Computed values

Compound  Space group  Case  Theory  Remark  Computed band gap [eV]  observed
KMgBi  -  (100)-oriented film, around 7 Å in thickness, indices relative to the ordered structure's axes, outermost K exchanged for Tl  PBE+rVV10L  -  0.2  -
Mn2CdSi  P4/mmm  (110) surface, 3.9 Å film  DFT-LDA  -  0.0  -
rhombohedral BN  -  nanosheet, number of layers: 2  HSE06@PBE  -  5.7  BN (R3m): optical gap = 6.15 eV (film, 1 layer, 4 K, deep-UV reflectance contrast)
W₂Cr₅(110) surface  No. 12  8.0 Å thick film  DFT (PBEsol)  doubtful  0.0  -
GaP  R-3m  -  DFT-LDA  -  0.8  GaP (phase not stated): band gap = 2.3 eV (rounded value)
Ga5P2As3  Imm2  (100) surface, 7.9 Å film  rSCAN  -  1.4  bulk GaAs0.6P0.4 (alloy, F-43m): band gap = 1.91 eV (300 K)
MnCoP(010) surface  No. 62  5.1 Å thick film  DFT (r2SCAN)  -  0.0  -
BiSbSe2Te  R3m  sheet, 1 layer  PBE0@PBE  -  2.0  bulk BiSbSe2Te (phase not stated): band gap = 0.3 eV (single crystal, approximate, bulk gap of topological insulator)
InGa₃AsPSb₂  No. 8  -  DFT (PBE)  -  0.0  -
InGa₂PAs₂(100) surface  No. 44  6.1 Å thick film  HSE06@PBE  -  1.1  -
In₂Ga₂AlAs₅  No. 8  -  DFT (PBE)  doubtful: the gap is so narrow that the bands may be crossed or inverted  0.1  -
Cd3ZnS2Se2  Cm  -  hybrid DFT (HSE06)  -  2.0  -
GaN  -  (110) film, about 8 Å thick, with In for the outermost Ga  WC  doubtful: so small a gap may close between the k-points  0.1  -
BaSrBiNbO₆  No. 82  -  HSE06@PBE  -  3.5  -
TaNbAsP(010) surface  No. 44  3.4 Å thick film  DFT (PBEsol)  doubtful: the gap is so narrow that the bands may be crossed or inverted  0.1  -
Ba2SbVO6  Fm-3m  -  DFT (r2SCAN)  -  0.0  -